Computed values

## GeSi₂N₄ (P2₁/m, No. 11), (010) slab, film 7.4 angstroms in thickness
PBE results
electron affinity: 4.72 eV

## Te5Se (P2), (100) surface, 5.8 Å film
PBEsol+D3(BJ) results
electron affinity: 4.70 eV

## tungsten disulfide (P6₃/mmc, No. 194), 2D sheet, 3 monolayers
r2SCAN results
electron affinity: 4.05 eV
expt.: WS2 (R3m): electron affinity = 3.62 eV (film, 1 layer, inverse photoemission with UPS)

## GaAlP2 (P3m1), (11-20) surface, 7.8 Å film
SCAN results
electron affinity: 3.90 eV

## monoclinic gallium telluride, 2D sheet, 2 monolayers
PBE+rVV10L results
electron affinity: 3.73 eV

## In3PAs2 (C2221), (110) surface, 11.4 Å film
HSEsol results
electron affinity: 3.85 eV

## Hf₃SSe₅ (R3, No. 146), 2D sheet, 2 monolayers
rev-vdW-DF2 results
electron affinity: 5.24 eV

## TiLa₂MgO₆ (R-3, No. 148), (11-20) slab, film 8.4 angstroms in thickness
PBE results
electron affinity: 2.76 eV

## orthorhombic lead(II) fluoride, (001) slab, film 7.8 angstroms in thickness
RPBE results
electron affinity: 2.02 eV

## InSc₄N₅ (Immm, No. 71), (010) slab, film 9.0 angstroms in thickness
r²SCAN+rVV10 results
electron affinity: 2.95 eV

## ferroelectric LiTaO3 (R3c), (11-20) surface, 10.3 Å film
PBE results
electron affinity: 3.26 eV

## GeSi₃ (R3m, No. 160), (11-20) slab, 11.6 Å film with H-terminated surfaces
PBEsol results
electron affinity: 3.71 eV